Calculated properties

At the MGGAC level, C51H33Cl3O4S4 in No. 1 (at 2 GPa) shows a harmonic mean of the directional hole effective masses of 3.883 m_0.
According to SevenNet-l3i5 (machine-learned potential), Ti3Ag3Ir2 intermetallic in No. 166 has a compression modulus of 177 GPa.
According to vdW-DF-cx, Ga2Se2S in No. 160 (remark: without LO-TO splitting) has a maximum zone-center phonon frequency (no LO-TO splitting) of 314 cm-1.
According to PBEsol, RhCo7 in Fm-3m (+1.5% biaxial strain in the (001) plane) has a V/N of 11.1 Å³ per atom.
At the LDA level, NiAs-type MgTe in P63/mmc (+2% uniaxial strain along [11-20]) shows a harmonic mean of the directional hole effective masses of 0.273 m_0.
According to MACE-MPA-0 (machine-learned potential), NaNbSe2 (sodium niobium selenide) in No. 187 has a wavenumber of the lowest-lying optical phonon at the Brillouin zone centre (negative if imaginary) of 125.4 cm-1.
At the r²SCAN+D3(BJ) level, Au2Bi2ZrO4Se2 in No. 139 shows a theoretical smallest direct gap of 0.905 eV.
According to HSE06+D3(BJ), C15H7Cl2N4O2 in No. 14 (at 0.5 GPa) (remark: doubtful: the cell isn't fully relaxed) has a theoretical electronic band gap of 0.78 eV.
At the PBEsol level, PbSn2S3 (lead tin sulfide) in No. 164 (-2.25% uniaxial strain along [1-100]) shows a V/N of 24.0 Å³ per atom.
According to HISS, InSe (indium selenide) in No. 12 (+2% uniaxial strain along [100]) has a theoretical electronic band gap of 2.11 eV. In experiments on unstrained InSe (γ (InSe-I)), the band gap is 1.27 eV (298 K).
According to r²SCAN+D3(BJ), Ga8TeSe4S3 in P3m1 (at 1 GPa) has a V/N of 23.3 Å³ per atom.
At the PBEsol level, Fe5CoPd2Ni2 in P4/mmm (+1% biaxial strain in the (001) plane) shows an electronic density of states near the Fermi level (within about 0.2 eV) of 0.874 states/eV per atom, a near-EF spin polarization of -62.19 %, a largest atomic spin magnetic moment of 2.904 μ_B, an elastic strain energy of 0.478 meV/atom and a mean in-plane stress σ∥ (positive = tensile) of 0.877 GPa.
At the mBEEF level, Pb4ZnSe3Te2 in R-3m shows a theoretical smallest direct gap of 0.711 eV.
According to MS1, Ca3SrTa2O9 (calcium strontium tantalum oxide) in No. 164 has a theoretical smallest direct gap of 3.593 eV.
According to r2SCAN, GaSc2InN4 (gallium scandium indium nitride) in No. 10 has a theoretical electronic band gap of 2.01 eV.
At the r2SCAN level, Hf2Ti4NiSb in Pm (+1.6% biaxial strain in the (100) plane, other dimensions held) shows an electronic density of states near the Fermi level (within about 0.2 eV) of 0.953 states/eV per atom, an elastic strain energy of 8.165 meV/atom and a mean in-plane stress σ∥ (positive = tensile) of 4.390 GPa.
According to LAK, PdPt3Sn8 intermetallic in No. 221 (remark: doubtful) has an electronic density of states near the Fermi level (within about 0.4 eV) of 0.367 states/eV per atom.
At the r2SCAN level, Zr3CN2 in No. 187 shows a V/N of 12.4 Å³ per atom.
At the revTPSS level, Ba4SO3 in P-43m shows a V/N of 29.5 Å³ per atom.
According to PBEsol+D3(BJ), C20H20S2 in No. 2 (at 2 GPa) has a theoretical smallest direct gap of 2.572 eV.
According to PET-OMAD-S (machine-learned potential), Sn5Cd2Se3Te4 in No. 44 (remark: without LO-TO splitting) has a maximum zone-center phonon frequency (no LO-TO splitting) of 137 cm-1.
At the rev-vdW-DF2 level, Mo3VSe3Te5 in No. 156 (at 1.5 GPa) shows an electronic density of states near the Fermi level (within about 0.4 eV) of 0.223 states/eV per atom, a near-EF spin polarization of -16.32 % and a largest atomic spin magnetic moment of 0.797 μ_B.
According to PBEsol, Mo3Co2NiSi3 in P3m1 has a V/N of 14.0 Å³ per atom.
At the r²SCAN0 level, SiCl4 in No. 217 shows a theoretical electronic band gap of 8.36 eV.
At the r2SCAN level, Zn2OCl2 in No. 70 (remark: doubtful) shows a harmonic mean of the directional hole effective masses of 1.296 m_0.
According to r²SCAN+D3(BJ), beta-V2O5 (-1% biaxial strain in the (001) plane) has a V/N of 11.1 Å³ per atom. Experiment gives unstrained V2O5 (Pmmn) a volume of 12.91 Å³/atom (diffraction).
According to PBEsol, V11Co intermetallic in No. 71 (-1.2% uniaxial strain along [001]) has an electronic density of states near the Fermi level (within about 0.4 eV) of 1.250 states/eV per atom, an elastic strain energy of 0.398 meV/atom and a uniaxial tensile stress (negative in compression) of -1.255 GPa.
At the HSE06 level, GeSi5 in No. 164 shows a theoretical electronic band gap of 0.90 eV.
According to LDA (VWN), Ir3Ni2Cu intermetallic in No. 156 has an electronic density of states near the Fermi level (within about 0.2 eV) of 1.319 states/eV per atom.
According to HSE06, Pd4InSn2Sb in Pmm2 has a V/N of 18.9 Å³ per atom.
At the OFR2 level, CrRh intermetallic in No. 51 shows a V/N of 12.4 Å³ per atom.
At the rev-vdW-DF2 level, HfSnVS6 (hafnium tin vanadium sulfide) in No. 149 shows a V/N of 20.9 Å³ per atom.